First-principles data

## V2LaLiO7 (I-4m2), uniaxially strained by +2% along [110]
PET-OMat-S (machine-learned potential) results
V/N: 12 Å³/atom

## ZnPbCs2Br6 (Pmm2)
DFT (r2SCAN) results
V/N: 37 Å³/atom

## MgPb2SeTe2 (P3m1), at 3 gigapascals
DFT (LDA) results
bulk modulus K: 65 GPa

## AgZr2 (I4/mmm), uniaxially strained by -1% along [100]
DFT (PBE) results
V/N: 21 Å³/atom
measured: unstrained AgZr2 (I4/mmm): volume 21.08 Å³/atom (diffraction)

## PbTiSr2O6 (P4/mmm)
DFT (PBE) results
bulk modulus K: 133 GPa

## RuMnAs (P-62m), at 3 gigapascals
DFT (PBEsol) results
unit-cell edge length a: 6.412 angstrom
c lattice constant: 3.547 angstrom
theoretical density: 9.111 g/cm³
mean nearest-neighbor separation: 2.478 angstrom
minimum distance from Ru to its nearest neighbors: 2.416 angstrom
first-shell Ru bond distance (max.): 2.424 angstrom
measured: RuMnAs (P-62m) at ambient pressure: a = 6.518, c = 3.619 Å

## Rb4GaTaF12 (P-3m1)
DFT (PBEsol) results
Hill shear modulus: 5.09 GPa
Young's modulus E in the Hill approximation: 13.62 GPa
C11: 39.62 GPa
C12: 13.64 GPa
C13: 6.87 GPa

## BiCuSeCl2 (Cmcm)
r²SCAN+D3(BJ) results
remark: doubtful
hole effective mass (harmonic mean over directions): 1.137 m_e

## BiRuSc2O6 (R3)
DFT (PBE) results
theoretical density: 6.443 g/cm³
mean nearest-neighbor separation: 2.082 angstrom
unit-cell edge length a: 5.478 angstrom
c lattice constant: 14.76 angstrom
mean Ru-site bond distance (CN = 6): 2.099 angstrom

## Ni2Pd3Co (C2/m)
DFT (LDA) results
V/N: 12 Å³/atom

## Au3AgO2 (R-3m), (0001) plane strained biaxially by -0.75%
HSE06@PBE results
calculated band gap E_g: 1.6 eV

## TaFeSr2O6 (P4/mmm), uniaxially strained by -1.6% along [100]
DFT (PBEsol) results
density of states N(E) averaged over approximately E_F ± 0.2 eV: 0.254 states/eV per atom
electron spin polarization in an energy window around E_F: -43.42 %
maximum site-projected spin moment: 3.034 μ_B

## NbZr2Ba3O9 (P4/mmm)
DFT (PBEsol) results
theoretical density: 6.456 g/cm³
mean nearest-neighbor separation: 2.231 angstrom
unit-cell edge length a: 4.143 angstrom
c lattice constant: 12.46 angstrom
mean Nb-site bond distance (CN = 6): 2.052 angstrom

## RuNbPb2O6 (P4/mmm)
DFT (PBE) results
V/N: 13 Å³/atom

## ZnTe (zinc telluride), (001) plane strained biaxially by +0.8%
DFT (PBEsol) results
remark: doubtful
orientationally averaged electronic relative permittivity ε_r,∞: 9.149
n_avg (long-wavelength limit, mean over directions): 3.025
measured: unstrained ZnTe (F-43m): refractive index 3.1 (single crystal, at 590 nm); unstrained ZnTe (cubic, F-43m): electronic permittivity 7.3 (300 K)

## AlB5N5P (P3m1)
r²SCAN+rVV10 results
V/N: 10 Å³/atom

## Al2In2N3P (Pmm2), uniaxially strained by +3% along [100]
PBE+D4 results
density of states N(E) averaged over approximately E_F ± 0.2 eV: 0.058 states/eV per atom

## α-bismuth trioxide, +3% (010) biaxial strain, out-of-plane dimension fixed
DFT (PBEsol) results
electron effective mass m*: 0.71 m_e

## Al3InP4 (P-43m), +1% biaxial strain in the (001) plane
PBE+D3 results
V/N: 22 Å³/atom

## TaPb2ScS6 (Fm-3m)
HSEsol results
calculated band gap E_g: 0.7 eV

## L12 Fe3Pt (Pm-3m)
DFT (PBEsol) results
density of states N(E) averaged over approximately E_F ± 0.2 eV: 1.155 states/eV per atom
electron spin polarization in an energy window around E_F: -35.28 %
maximum site-projected spin moment: 2.520 μ_B
measured: ordered moment 2.7 μB (for Fe)

## Ti2ZrPb3O9 (P4mm), uniaxially strained by +0.5% along [001]
DFT (LDA) results
electron effective mass m*: 0.78 m_e

## Ni3Pt3As2 (P-4m2)
PET-OMat-S (machine-learned potential) results
V/N: 14 Å³/atom

## ordered Na0.5Li0.5NbO3 (R3), +3.6% (0001) biaxial strain, out-of-plane dimension fixed
mBJ results
electron effective mass m*: 1.63 m_e